formula; space group; system; observed; functional; remark; direction-averaged hole mass m_h (harmonic mean) [mₑ]
Se; P3₁21; -; hole mass = 1.4 m_e (trigonal, density-of-states); PBE+D3(BJ); -; 0.239
H2 I1 Na2 Sb1; Pm; -; -; DFT-PBE; doubtful; 0.827
Ca₂SrTi₃O₉ (calcium strontium titanium oxide); Amm2; -4.5% uniaxial strain along [100], other dimensions held; -; DFT-PBE; -; 1.216
TiWO5; Pmc21; +0.75% shear strain between [001] and [010]; -; DFT-PBEsol; doubtful: the cell may not be fully relaxed; 1.708
Cs₃AuTe (cesium gold telluride); P6₃/mmc; -; -; DFT-r2SCAN; -; 2.921
Ge1 Hf1 O7 Sc2; Cm; -; -; DFT-r2SCAN; -; 3.122
Mg2CaHgO4; R3m; -; -; PBE+D3(BJ); -; 1.407
2H-WS₂; P6₃/mmc; +1.5% biaxial strain in the (0001) plane; WS2 (single-layer 2H, P63/mmc): hole mass = 0.45 m_e (monolayer, doped, 85 K, ARPES); LDA (VWN); -; 0.632